## hexagonal Sc-Mn-Sn compound ScMn$_{6}$Sn$_{6}$ [P6/mmm, No. 191], spins alternating (10-11) planes
PBE results
remark: doubtful: it includes the strain energy of another functional's geometry
E − E$_{FM}$ (FM-initialized reference): 138.0 meV per Mn atom

## Ta6SnGe [Pm-3], +1.5% biaxial strain in the (001) plane
PET-OMat-S (machine-learned potential) results
elastic strain energy: 5.715 meV atom⁻¹
mean in-plane stress (negative in compression): 3.594 GPa

## orthorhombic CuInOTe [Pmm2, No. 25]
WC results
electronic density of states near the Fermi level (within about 0.2 eV): 0.309 states/eV per atom
mean magnitude of the group velocity on the Fermi surface: 4.324 10⁵ m/s

## trigonal Ca-Mg-Bi compound CaMg$_{2}$Bi$_{2}$ [P$\bar{3}$m1, No. 164], -1% uniaxial strain along [1-100]
PET-OMat-S (machine-learned potential) results
lowest zone-centre optic mode frequency (negative when imaginary): 52.69 cm-1

## ScYAl2O6 [P4/mmm]
PBEsol results
mean atomic volume: 9.7 Å^3/atom

## orthorhombic lanthanum zirconium titanium oxide La$_{2}$ZrTiO$_{7}$ [Cmc2$_{1}$, No. 36]
MACE-MPA-0 (machine-learned potential) results
lowest zone-centre optic mode frequency (negative when imaginary): 43.55 cm-1

## monoclinic Ni$_{3}$CoSiGe$_{3}$ [Pm, No. 6], +4.5% shear strain between [100] and [010]
MACE-MPA-0 (machine-learned potential) results
elastic strain energy: 8.808 meV atom⁻¹
stress in shear: 4.755 GPa

## wurtzite AlSb [P6$_{3}$mc, No. 186]
PET-OMat-S (machine-learned potential) results
c$_{44}$: 23.97 GPa
VRH Poisson's ratio: 0.253
estimated Vickers hardness (empirical correlation): 4.204 GPa
longitudinal wave speed c$_{L}$ in a polycrystal: 4.540 km/s
polycrystalline shear wave velocity: 2.611 km/s
Debye temperature (elastic): 277.1 K
expt.: AlSb (F-43m): Poisson's ratio = 0.268 (isotropic average of measured elastic constants), Knoop hardness = 4 GPa, longitudinal speed of sound = 4.91 km/s, transverse speed of sound = 2.84 km/s, Debye temperature = 292 K

## In2PAs [P3m1]
PBE results
lowest zone-centre optic mode frequency (negative when imaginary): 43.65 cm-1

## hexagonal Ba-Fe-Al compound BaFe$_{2}$Al$_{9}$ [P6/mmm, No. 191], -1.5% biaxial strain in the (0001) plane, other dimensions held
PBE results
average distance from each atom to its closest neighbor: 2.515 angstrom
shortest Fe–neighbor distance in the first coordination shell: 2.276 angstrom
distance from Fe to its farthest first-shell neighbor: 2.543 angstrom

## trigonal ordered Si$_{1.5}$Ge$_{0.5}$C [P3m1, No. 156], at 4.5 GPa
PBEsol results
theoretical E$_{g}$: 0.00 eV

## hexagonal ordered In$_{0.5}$Ga$_{0.5}$S [P6$_{3}$mc, No. 186]
PBE+D3(BJ) results
remark: doubtful
ε$_{s}$: 9.4

## Sc2Ge2Te5 [P-3m1], -2% biaxial strain in the (0001) plane
rVV10 results
remark: without LO-TO splitting
top zone-centre optical mode: 238 cm-1

## tetragonal LaAsO$_{4}$ [I4$_{1}$/amd, No. 141]
r2SCAN results
remark: without LO-TO splitting
top zone-centre optical mode: 854 cm-1

## In2GaAl3P6 [P-4m2], -3% biaxial strain in the (110) plane
optB88-vdW results
remark: doubtful
CBM effective mass: 0.30 m0

## monoclinic Pb$_{3}$Si$_{4}$Ge$_{7}$ [Cm, No. 8]
PET-OMat-S (machine-learned potential) results
lowest zone-centre optic mode frequency (negative when imaginary): 23.79 cm-1

## rhombohedral gallium scandium oxide GaScO$_{3}$ [R32, No. 155]
MACE-MPA-0 (machine-learned potential) results
G$_{Hill}$: 76.43 GPa
polycrystalline Young's modulus (Hill): 200.5 GPa
c$_{11}$: 304.9 GPa
c$_{12}$: 140.8 GPa
c$_{13}$: 112.0 GPa
c$_{33}$: 264.6 GPa

## monoclinic hafnium tungsten nitride Hf$_{2}$W$_{2}$N$_{5}$ [C2/m, No. 12]
WC results
remark: doubtful: it includes the strain energy of another functional's geometry
E$_{f}$: -1.08 eV atom⁻¹

## FeB-type TiSi, -1% uniaxial strain along [010]
LDA results
unit-cell edge length a: 6.439 angstrom
cell parameter along the b axis: 3.558 angstrom
lattice parameter c: 4.935 angstrom
ρ$_{calc}$: 4.463 g/cm³
average distance from each atom to its closest neighbor: 2.445 angstrom
shortest Si–neighbor distance in the first coordination shell: 2.368 angstrom
expt.: TiSi (Pnma): a = 6.55, b = 3.64, c = 4.99 Å (published cell of synthetic TiSi, on the paper's own axes); unstrained TiSi (FeB type, Pnma): density = 4.34 g/cm³

## cubic Hf$_{5}$SiN$_{8}$ [F$\bar{4}$3m, No. 216]
r2SCAN results
ρ$_{calc}$: 9.977 g/cm³
average distance from each atom to its closest neighbor: 2.000 angstrom
unit-cell edge length a: 8.825 angstrom
average Hf-site bond length (first coordination sphere): 2.166 angstrom

## hexagonal ordered Ta$_{0.5}$Nb$_{0.5}$WSe$_{4}$ [P$\bar{6}$m2, No. 187], -0.5% uniaxial strain along [11-20]
r²SCAN+D3(BJ) results
mean atomic volume: 21.2 Å^3/atom

## orthorhombic zirconium niobium oxide ZrNb$_{3}$O$_{8}$ [Pmmm, No. 47]
PBEsol results
ρ$_{calc}$: 5.758 g/cm³
average distance from each atom to its closest neighbor: 2.026 angstrom
unit-cell edge length a: 3.017 angstrom
cell parameter along the b axis: 6.869 angstrom
lattice parameter c: 6.928 angstrom
average of the 6 shortest interatomic distances from the Nb site: 2.049 angstrom

## molybdenum tungsten telluride MoW$_{2}$Te$_{6}$, 2D sheet
HSE06@PBE results
theoretical direct band gap: 1.647 eV

## LuBiAl2O6 [R3], -1.2% biaxial strain in the (0001) plane
PBE results
strain perpendicular to the (0001) plane: 0.726 %